Calculated properties

Task: estimate the DFT-PBEsol result for tetragonal AgAl$_{3}$ [P4/mmm] (remark: without LO-TO splitting).
Answer: highest phonon wavenumber at q = 0 (without LO–TO splitting) 291 cm⁻¹

Task: estimate the DFT-PBE result for a sheet of MoSeTe (remark: doubtful).
Answer: ionization potential 4.78 eV

Task: estimate the PBE+D3(BJ) result for PbSiS4 [P-4m2, #115].
Answer: lowest zone-center optical phonon frequency (negative if imaginary) 29.60 cm⁻¹

Q: What does DFT-r2SCAN give for InGa4AlSb6 [Cm] (-3% biaxial strain in the (001) plane)?
A: The unit-cell parameter a is 14.13 Å, the unit-cell parameter b is 4.270 Å, the c-axis lattice parameter is 12.65 Å, the D$_{calc}$ is 5.518 g/cm³, the average nearest-neighbor distance is 2.632 Å and the shortest Sb nearest-neighbour distance is 2.601 Å.

Q: What does DFT-r2SCAN give for zinc-blende InP (+2.4% (001) biaxial strain)?
A: The hole eff. mass (directional harmonic avg.) is 0.146 m₀.
In experiments on unstrained InP (F-43m), the hole mass is 0.64 m_e (density-of-states).

Task: estimate the DFT-HSE06 result for ZrTiO4 [Pmma] (-4.5% biaxial strain in the (001) plane).
Answer: computed minimum direct band gap 4.225 eV
In experiments on unstrained ZrTiO4 (alloy, Pbcn), the band gap is 3.65 eV (diffuse reflectance at room temperature).

Task: estimate the RPBE result for orthorhombic LuGaAlN$_{3}$ [Imm2].
Answer: atomic volume 11.0 Å3/atom

Q: What does DFT-PBEsol give for ZrSiS [P4/nmm] (-2.4% biaxial strain in the (001) plane)?
A: The atomic volume is 16.1 Å3/atom.
When unstrained ZrSiS (P4/nmm) is measured, the volume is 16.95 Å³/atom (diffraction).

Q: What does SevenNet-0 (machine-learned potential) give for tetragonal Mg$_{2}$AgSn$_{2}$ [I4$_{1}$/amd] (remark: doubtful: it relaxed to a cell whose proportions differ from the given one's by over 8%)?
A: The elastic stiffness constant C$_{44}$ is 3.03 GPa, the ν$_{H}$ is 0.462, the polycrystalline longitudinal sound velocity is 2.956 km/s, the polycrystalline transverse sound velocity is 0.782 km/s and the θ$_{D}$ from elastic constants is 92.04 K.

Task: estimate the DFT-PBEsol result for monoclinic Nb$_{3}$AsP$_{2}$ [Cm] (+2% (010) biaxial strain) (remark: doubtful: the average over energy may be far from the value at the Fermi level itself, and can even change the other way).
Answer: density of states within about 0.4 eV of the Fermi energy 0.304 states/eV per atom

Q: What does DFT (LDA) give for monoclinic TaNbO$_{5}$ [P2/m]?
A: The atomic volume is 13.5 Å3/atom.

Task: estimate the HSEsol result for tetragonal Ba$_{2}$ScNbO$_{6}$ [P4/mmm].
Answer: computed E$_{g}$ 1.73 eV

Task: estimate the HSE06@PBE result for tetragonal LuBi$_{2}$O$_{4}$Cl [P4/mmm] (-1% (001) biaxial strain).
Answer: computed minimum direct band gap 3.020 eV

Q: What does DFT-PBE give for orthorhombic Ta$_{2}$O$_{5}$ [Cmmm] (uniaxial strain ∥ [010]: -2%) (remark: without LO-TO splitting)?
A: The highest phonon wavenumber at q = 0 (without LO–TO splitting) is 869 cm⁻¹.

Q: What does WC give for hexagonal LaZn$_{2}$ [P6/mmm] (under +0.75% shear between [1$\bar{1}$00] and [0001])?
A: The density of states within about 0.2 eV of the Fermi energy is 0.825 states/eV per atom and the mean magnitude of the group velocity on the Fermi surface is 4.032 10⁵ m/s.

Task: estimate the DFT-PBE result for TaMoGe2Si2 [Amm2, #38].
Answer: density of states within about 0.2 eV of the Fermi energy 0.294 states/eV per atom

Task: estimate the DFT (LDA) result for C54 TiSi$_{2}$ (uniaxial strain ∥ [100]: +2.4%).
Answer: distance from silicon to the furthest atom in its first coordination sphere 2.791 Å and average strain perpendicular to the loading direction -0.315 %

Q: What does PBE+D3(BJ) give for hexagonal MoSSe [P$\bar{6}$m2]?
A: The atomic volume is 18.5 Å3/atom.

Q: What does DFT-PBEsol give for FePt3 [P4/mmm] (+1.5% biaxial strain in the (001) plane, other dimensions held)?
A: The net magnetic moment μ is 0.00 μB per atom.
In the lab, unstrained Fe0.25Pt0.75 (alloy, Fm-3m) shows a saturation moment per atom of 0.94 μB (4.2 K, magnetization).

Q: What does r²SCAN+rVV10 give for Al2TeSe [R3m] (remark: doubtful)?
A: The m$_{e}$* is 0.44 m₀.

Task: estimate the WC result for a sheet of NbSe$_{2}$ (-2.4% in-plane biaxial strain).
Answer: density of states within about 0.2 eV of the Fermi energy 0.878 states/eV per atom

Task: estimate the DFT-PBE result for trigonal In$_{2}$AlAs$_{2}$Sb [P3m1].
Answer: lowest zone-center optical phonon frequency (negative if imaginary) 27.78 cm⁻¹

Q: What does GW (G0W0@LDA) give for zinc-blende ScN?
A: The computed minimum direct band gap is 3.581 eV.
Experiment gives ScN (rock-salt, Fm-3m) a smallest direct gap of 2.1 eV.

Q: What does DFT-PBE give for cubic Ti$_{3}$AlN [Pm$\bar{3}$m]?
A: The computed E$_{g}$ is 0.00 eV.